Calculated properties

Th$_{3}$Al$_{2}$ intermetallic (space group #127) was studied in PET-MAD-S 1.6 (machine-learned potential), where its bulk modulus equals 56 GPa.
diplatinum silicide (Pt$_{2}$Si) (space group #189) (5 GPa) was studied in DFT-PBEsol, where its lattice constant a equals 6.456 Å, its lattice constant c equals 3.509 Å, its density equals 16.45 g/cm³, its mean distance to the nearest neighbour equals 2.415 Å and its mean distance from the Pt site to its first shell of neighbours equals 2.653 Å. In experiments on Pt2Si (β, Fe2P type, P-62m) at ambient pressure, a = 6.54, c = 3.606 Å and the density is 16.271 g/cm³ (X-ray density).
lanthanum aluminum oxide (LaAlO$_{3}$) (space group #74) ([100]–[010] shear strain: +2.25%) was studied in DFT-PBEsol, where its computed smallest direct gap equals 3.883 eV. When unstrained LaAlO3 (R-3c) is measured, the band gap is 5.6 eV (single crystal, optical measurement).
Within SevenNet-0 (machine-learned potential), Be3 O3 S1 Zn1 (space group #6) is found to have a formation energy of -1.86 eV/atom.
Ge1 Ni3 Pd3 Si2 (space group #6) (+1.5% [100] uniaxial strain) was studied in DFT-PBEsol, where its volume equals 12.8 Å³/atom.
CuZr intermetallic (space group #8) (+1% biaxial strain parallel to (001), zero out-of-plane strain) was studied in DFT (r2SCAN), where its computed band gap equals 0.00 eV.
SnSi$_{4}$ (tin silicide) (space group #160) was studied in WC, where its volume equals 22.9 Å³/atom.
B3 Ga1 N2 P2 (space group #44) was studied in GFN1-xTB (tight binding), where its volume equals 14.0 Å³/atom.
Within HSE06@PBE, MgZnO2 (space group P-6m2) (-0.5% biaxial strain in the (10-10) plane) is found to have a computed smallest direct gap of 3.847 eV. As measured, MgZnO2 (alloy, P63mc) has a band gap of 4.5 eV (film).
Within DFT (r2SCAN), CdZnS$_{2}$ (cadmium zinc sulfide) (space group #46) (biaxially strained by -3% in the (100) plane) is found to have a longest distance from S to its first shell of neighbours of 2.513 Å and a strain normal to the (100) plane of 3.020 %.
ZrTiSe$_{4}$ (zirconium titanium selenide) (space group #115) (1.5 GPa) was studied in DFT-PBE (remark: doubtful), where its density of states within about 0.2 eV of the Fermi level equals 0.114 states/eV per atom.
Al2CoCu (space group P4/mmm) was studied in DFT (r2SCAN), where its density of states within about 0.2 eV of the Fermi level equals 0.446 states/eV per atom and its mean Fermi velocity equals 4.479 10⁵ m/s.
Within WC, tantalum dioxide chloride (TaO$_{2}$Cl) (space group #131) (4.5 GPa) is found to have a computed smallest direct gap of 0.659 eV.
Within DFT (LDA), BaSnZr$_{2}$O$_{6}$ (barium tin zirconium oxide) (space group #25) (remark: doubtful: it includes the strain energy of another functional's geometry) is found to have a formation energy of -3.22 eV/atom.
O3-type sodium thiochromite (biaxially strained by -3% in the (0001) plane) was studied in DFT-PBE, where its largest spin moment on one atom equals 2.685 μB, its energy relative to the unstrained cell equals 15.44 meV/atom and its mean in-plane stress, positive in tension equals -4.704 GPa. Experimentally, unstrained NaCrS2 (R-3m) has an ordered moment of 2.48 μB (for Cr, powder neutron diffraction).
Within mBJ, ScGaAlN$_{3}$ (scandium gallium aluminum nitride) (space group #63) is found to have an electron effective mass of 0.76 m_e.
Within PBE+D3(BJ), I7 Se1 Ta3 (space group #186) (4 GPa) is found to have a volume of 27.3 Å³/atom.
Within DFT-PBEsol, MgIn2S2Se2 (space group C2) is found to have a density of 4.291 g/cm³, a mean distance to the nearest neighbour of 2.501 Å, a lattice constant a of 8.009 Å, a lattice constant b of 11.28 Å, a lattice constant c of 5.663 Å and a β of the conventional cell of 133.9 °.
Within DFT-PBEsol, Ru$_{2}$MnSn intermetallic (space group #225) (remark: not the ground state) is found to have a density of states within about 0.2 eV of the Fermi level of 0.750 states/eV per atom, a mean Fermi velocity of 2.760 10⁵ m/s, a spin polarisation near the Fermi level of 90.19 %, a shear modulus (Hill average) of 98.31 GPa, a Young's modulus (Hill average) of 257.2 GPa and an elastic constant C11 of 311.6 GPa.
InAl$_{2}$Sb$_{3}$ (indium aluminum antimonide) (space group #1) (+3% [001] uniaxial strain) was studied in PET-OMAD-S (machine-learned potential), where its energy relative to the unstrained cell equals 5.545 meV/atom and its uniaxial stress, positive in tension equals 1.935 GPa.
Al$_{2}$RuFeO$_{6}$ (aluminum ruthenium iron oxide) (space group #146) was studied in DFT-PBEsol (remark: doubtful), where its formation energy equals -2.02 eV/atom.
NiRhCl6 (space group C2) was studied in DFT-PBE, where its magnetic moment equals 0.13 μB/atom.
In2ScAlN4 (space group Cm) was studied in DFT (r2SCAN), where its volume equals 13.9 Å³/atom.
Within HSE06@PBE, Hf3 N8 Si3 (space group #146) is found to have a computed smallest direct gap of 4.087 eV.
Within DFT-PBE, wurtzite zinc telluride (space group #186) (biaxially strained by +1% in the (0001) plane) is found to have a lattice constant a of 4.403 Å, a lattice constant c of 7.140 Å, a density of 5.346 g/cm³, a mean distance to the nearest neighbour of 2.684 Å, a shortest distance from Te to its first shell of neighbours of 2.684 Å and a longest distance from Te to its first shell of neighbours of 2.692 Å. Experimentally, unstrained ZnTe (F-43m) has a density of 5.6 g/cm³. Experimentally, unstrained ZnTe (hexagonal high-temperature form, P63mc) has a = 4.31, c = 7.09 Å (high-temperature form, above 430 C).
Within MACE-MPA-0+D3(BJ) (machine-learned potential), tantalum iridium tetratelluride (TaIrTe$_{4}$) (space group #31) (biaxially strained by +1% in the (001) plane) is found to have a volume of 26.0 Å³/atom.
Within DFT-PBE, NbTaC$_{2}$ (niobium tantalum carbide) (space group #166) (lattice parameters set to NbVC$_{2}$ values) is found to have a density of states within about 0.2 eV of the Fermi level of 0.311 states/eV per atom and a mean Fermi velocity of 7.963 10⁵ m/s.
Ge1 Ni4 Si1 (space group #187) (3 GPa) was studied in DFT (r2SCAN), where its density of states within about 0.2 eV of the Fermi level equals 0.568 states/eV per atom.
Ni$_{2}$CuAl$_{3}$ intermetallic (space group #6) (biaxially strained by -0.75% in the (100) plane) was studied in MACE-MPA-0 (machine-learned potential), where its energy relative to the unstrained cell equals 0.902 meV/atom and its mean in-plane stress, positive in tension equals -1.503 GPa.
Within SCAN, RbLaHf$_{2}$S$_{6}$ (rubidium lanthanum hafnium sulfide) (space group #123) is found to have a computed smallest direct gap of 1.124 eV.
H1 Se1 Y1 (space group #187) (+2.4% [11$\bar{2}$0] uniaxial strain) was studied in HSE06@PBE, where its computed band gap equals 2.17 eV.
Cl1 Cu1 Mg1 P1 (space group #25) (-1.5% [100] uniaxial strain) was studied in DFT-PBEsol, where its computed band gap equals 0.00 eV.